Computed values

Q: What does DFT-PBEsol give for TiNbNi2Cu2 in #164?
A: The D(E) averaged from about 0.2 eV below to about 0.2 eV above EF is 0.971 states/eV per atom.

In experiments on Bi3O4Br (Pnna), the volume is 19.23 Å³/atom (diffraction).
Task: estimate the MACE-MPA-0 (machine-learned potential) result for Bi3O4Br in P4/mmm.
Answer: atomic volume 18.9 Å³ per atom

Task: estimate the DFT-HSE06 result for BaLaAlO4 in #74.
Answer: density ρ 5.520 g/cc, mean nearest-neighbour (NN) spacing 2.103 Å, lattice parameter along the a axis 6.385 Å, b lattice parameter 7.365 Å, lattice constant c 9.396 Å and average distance from the La site to its 6 nearest neighbors 2.394 Å

Task: estimate the DFT-PBEsol result for Cu3IrIn8 in #221 (remark: doubtful).
Answer: D(E) averaged from about 0.4 eV below to about 0.4 eV above EF 0.407 states/eV per atom

Q: What does DFT-HSE06 give for Li3MoO3H3 in #146 (remark: doubtful)?
A: The harmonic mean of the directional hole effective masses is 3.171 m_e.

Q: What does DFT-PBEsol give for FePdS2 in P-6m2 (remark: doubtful)?
A: The lattice constant c is 7.269 Å and the shortest S nearest-neighbour distance is 2.235 Å.

Task: estimate the DFT-r2SCAN result for BaNi2Zn3 in #63 ([001]–[010] shear strain: +2.25%).
Answer: mean nearest-neighbour (NN) spacing 2.578 Å, shortest Zn nearest-neighbour distance 2.438 Å and longest Zn–neighbour distance in the first coordination sphere 2.826 Å

Task: estimate the DFT-r2SCAN result for AgNi8In3 in R3m (at 7.5 GPa).
Answer: lattice parameter along the a axis 4.769 Å, lattice constant c 23.35 Å, density ρ 9.984 g/cc, mean nearest-neighbour (NN) spacing 2.501 Å, shortest Ag nearest-neighbour distance 2.771 Å and longest Ag–neighbour distance in the first coordination sphere 2.879 Å

Q: What does PBEsol+U give for Li3UO4 in #65?
A: The net spin moment is 0.12 μB per atom.

Task: estimate the DFT-PBEsol result for AgGaSe2O8 in #12 (+1.2% strain applied along the [001] axis) (remark: doubtful).
Answer: harmonic mean of the directional hole effective masses 3.279 m_e

Q: What does DFT (LDA) give for CuCdAlS3 in Cm?
A: The calculated bandgap energy is 0.59 eV.

Task: estimate the DFT-r2SCAN result for Sc2SSe2 in #12.
Answer: heat of formation -2.05 eV atom⁻¹

Q: What does DFT-PBEsol give for MoTiSn2Se8 in #12?
A: The atomic volume is 24.4 Å³ per atom.

Task: estimate the DFT-HSE06 result for Hf2S2SeTe in Cm (Cm order with 30% unlike pairs) (remark: doubtful: it includes the strain energy of another functional's geometry).
Answer: total energy with respect to the Pm configuration with 60% unlike-atom pairs -9.080 meV atom⁻¹

Q: What does DFT (LDA) give for MgTaCo2 in #225?
A: The D(E) averaged from about 0.2 eV below to about 0.2 eV above EF is 0.955 states/eV per atom, the Fermi-surface average of vF is 2.664 10⁵ m/s and the largest atomic spin magnetic moment is 0.001 μ_B.

Q: What does WC give for PtIrGeSi in Pm?
A: The calculated bandgap energy is 0.00 eV.